Computed values

HLE16 gives triclinic C9H5N in No. 2 (-0.75% (001) biaxial strain) a calculated smallest direct gap of 3.136 eV. HSE06+D3 predicts that orthorhombic ethanedinitrile in No. 61 has a calculated smallest direct gap of 6.264 eV. HSE06 predicts that Zn5In2S8 in I-4m2 (-1.6% uniaxial strain along [110]) has a calculated smallest direct gap of 2.686 eV, a hole mass (harmonic mean over directions) of 0.528 m_e, an energy relative to the unstrained cell of 0.258 meV/atom and a uniaxial stress, positive in tension of -0.671 GPa. As measured, unstrained Zn5In2S8 (P3m1) has a band gap of 2.88 eV (powder, diffuse reflectance). B3LYP gives rhombohedral Ga3InN4 in No. 160 a calculated smallest direct gap of 2.121 eV. Measurements on In0.25Ga0.75N (alloy, wurtzite, P63mc) find a band gap of 2.71 eV (film, spectroscopic ellipsometry). evGW0@PBEsol gives orthorhombic HfAg2Rb2Se4 in No. 21 a calculated smallest direct gap of 3.174 eV. evGW0@r²SCAN gives monoclinic Pb5S2Se2Te in No. 12 (uniaxial strain ε = -0.75% along [010]) a calculated smallest direct gap of 0.751 eV. DD-RSH-CAM predicts that TlMgSbBr6 in P312 (at 2 GPa) has a calculated smallest direct gap of 3.985 eV. EV93 gives rhombohedral HgPb6STe6 in No. 160 a calculated smallest direct gap of 0.875 eV. N12-SX predicts that orthorhombic AlGaPSb in No. 26 (in the unit cell of GaAlAsSb) has a calculated smallest direct gap of 0.891 eV. r2SCAN predicts that monoclinic CdZn3Mg4Se8 in No. 5 (uniaxial strain ε = +4.5% along [001]) has a calculated smallest direct gap of 2.276 eV. HSE06 predicts that InAlAs2 in P3m1 has a calculated smallest direct gap of 1.185 eV. rVV10 predicts that SiH3F in P21/c (+2.25% shear strain between [001] and [010]) (remark: doubtful: the differences between the cells may be largely numerical noise or rounding) has a calculated smallest direct gap of 5.835 eV. HSE06 predicts that stannite-type copper zinc tin sulphide (uniaxial strain ε = +1.5% along [110]) has a calculated smallest direct gap of 1.266 eV, an energy relative to the unstrained cell of 0.987 meV/atom and a uniaxial stress, positive in tension of 1.302 GPa. PBEsol gives trigonal potassium hexafluoroplatinate in No. 164 a calculated smallest direct gap of 2.515 eV. DD-RSH-CAM gives monoclinic AuRb2Cs2Br2Cl in No. 10 a calculated smallest direct gap of 5.344 eV. SCAN predicts that tetragonal TlLi2AsS4 in No. 121 has a calculated smallest direct gap of 1.888 eV. PBE0 gives orthorhombic ZrAg2Rb2Se4 in No. 21 a calculated smallest direct gap of 3.687 eV and a median energy of the optical transitions of 6.964 eV. HSE06 gives C4H10Cl2N6O4Zn in P21/c (at 2 GPa) a calculated smallest direct gap of 6.261 eV. r²SCAN+D3(BJ) predicts that tetragonal PdN2F14 in No. 87 (+1.5% (001) biaxial strain) has a calculated smallest direct gap of 2.753 eV. HSE06+D3(BJ) predicts that monoclinic C5H5Br5 in No. 14 (P = 2 GPa) has a calculated smallest direct gap of 4.819 eV. rev-vdW-DF2 predicts that monoclinic C20H8N2S4 in No. 4 (P = 1.5 GPa) has a calculated smallest direct gap of 1.637 eV. HSE06 gives rhombohedral Y2Mg3O6 in No. 160 a calculated smallest direct gap of 3.688 eV. LDA predicts that trigonal TiHf4S5Se5 in No. 156 (under biaxial strain of +2% in the (0001) plane, other dimensions fixed) (remark: doubtful: the gap is so narrow that the bands may be crossed or inverted) has a calculated smallest direct gap of 0.124 eV. HSE06 predicts that trigonal CdCuNaS2 in No. 156 (P = 3 GPa) has a calculated smallest direct gap of 1.393 eV.